Sr6AsP2At3 (C2/m), C2/m order with 67% unlike pairs by PBEsol => volume 35 Å³/atom
CaZn2O3 (Immm), on the lattice of SrZn2O3 by HSEsol => calculated band gap 2.7 eV
CaCuTe₂ (No. 123) by TPSS => energy of formation -0.6 eV/atom
AgHgPS₄ (No. 82), with the lattice vectors of NaHgPS₄ by HSE06 => calculated smallest direct gap 2.626 eV, hole mass (harmonic mean over directions) 0.882 m_e; vs observed: unstrained AgHgPS4 (Pc): band gap 2.63 eV (optical band gap)
GdCoGe₃ (No. 31) by HSE06 => calculated band gap 0.0 eV
lanthanum scandate (No. 74), with the lattice vectors of LaYO₃ by r2SCAN => mean distance to the nearest neighbour 2.255 Å, mean distance from the Sc site to its 6 nearest neighbours 2.219 Å
Cd₄SnSe₅ (No. 166) by PBEsol => volume 23 Å³/atom
Sr2ZrPbO6 (C2/m) by HSE06 => calculated band gap 3.8 eV
K₂CuAuCl₆ (No. 139) by SevenNet-0 (machine-learned potential) => volume 27 Å³/atom
BaV₃O₈ (No. 12), +2% (001) biaxial strain by PBEsol+DMFT => largest lasting moment of a d shell in the paramagnet 0.926 μB, largest instantaneous moment of a d shell 1.530 μB
La₃Ru₂Ge₃ (No. 12), -2% (010) biaxial strain by r2SCAN => density of states within about 0.2 eV of the Fermi level 0.490 states/eV per atom, energy relative to the unstrained cell 8.265 meV/atom, mean in-plane stress, positive in tension -2.896 GPa
TaIr2Co (Amm2) by MACE-MPA-0 (machine-learned potential) => volume 14 Å³/atom